HSE06 hybrid DFT gives cubic Mo6RuAl in Pm-3 a calculated band gap of 0.00 eV.

DFT (PBEsol) predicts that LaLuS2 in R3m has a bulk modulus of 92 GPa.

HSE06 hybrid DFT gives trigonal Hf2P2Se in P-3m1 a calculated band gap of 0.60 eV.

HSE06 hybrid DFT gives ZnCdSSe in Cm (+1% biaxial strain in the (001) plane, other dimensions held) a calculated smallest direct gap of 2.088 eV. As measured, Cd0.5Zn0.5S0.5Se0.5 (wurtzite, P63mc) has a band gap of 2.43 eV (film, 300 K, optical transmission).

r2SCAN meta-GGA predicts that tetragonal BeSiP2 in I-42d has a density of 2.466 g/cm³, a mean distance to the nearest neighbour of 2.194 Å, a lattice constant a of 5.115 Å, a lattice constant c of 10.20 Å and a mean distance from Be to its 4 nearest neighbours of 2.176 Å.

HSE06 hybrid DFT gives L12 VCo3 a calculated band gap of 0.00 eV.

vdW-DF-cx predicts that tetragonal Hf3PtCu2 in P4/mmm (remark: doubtful: it includes the strain energy of another functional's geometry) has an energy of formation of -0.41 eV per atom.

EAM (force field) predicts that L12 Ni3Co (remark: without LO-TO splitting) has a top optical phonon of 319 cm⁻¹.

r2SCAN meta-GGA gives HfTiMo2Si4 in Pm a mean distance from the Hf site to its 7 nearest neighbours of 2.686 Å.

r2SCAN meta-GGA gives cubic ordered Mg0.25Cd0.75O in P-43m (remark: without LO-TO splitting) a top optical phonon of 504 cm⁻¹.

MACE-MPA-0 (machine-learned potential) gives BaZn2P2 in I4/mmm a volume of 22.2 Å³ per atom. In the lab, it shows a volume of 21.37 Å³/atom (diffraction).

DFT (PBEsol) predicts that triclinic CaCl4 in P-1 has a hole mass (harmonic mean over directions) of 1.750 m_e, a shear modulus (Hill average) of 7.39 GPa, a Young's modulus (Hill average) of 19.03 GPa, a Poisson's ratio (Hill average) of 0.288 and a longitudinal speed of sound in a polycrystal of 3.258 km/s.